Computed values

Formula, Symmetry, System, Theory, Remark, Total magnetic moment per atom [μ_B/atom], experiment
Rh-Ag-Cu compound Rh2AgCu3, "P4/mmm, tetragonal", -, r2SCAN+SOC, -, 0.26, -
manganese gallium germanide (MnGaGe), "P4/nmm, tetragonal", -2.4% biaxial strain in the (100) plane, r2SCAN, -, 0.96, "unstrained MnGaGe (P4/nmm): saturation moment per atom = 0.5533 μB (4.2 K, saturation magnetization)"
corundum-type V2O3, R-3c, -2.4% biaxial strain in the (10-10) plane, HSE06, -, 0.80, -
Ti-Ni-Co compound TiNiCo5, "P4/mmm, tetragonal", on the lattice of TiNiPt5, PBEsol, doubtful, 1.15, -
strontium bismuth molybdenum hydride (Sr4BiMoH4), "Cmmm, orthorhombic", -, HISS, -, 0.50, -
Ni-Pd-Pt compound Ni4PdPt3, "I4/mmm, tetragonal", -, r2SCAN+rVV10, -, 0.63, -
CoPdCu2In, P3m1, on the lattice of CoPdAu2In, PBEsol, -, 0.40, -
lithium iron fluoride (LiFeF4), "Cmmm, orthorhombic", +1.6% uniaxial strain along [100], MS1, -, 0.00, -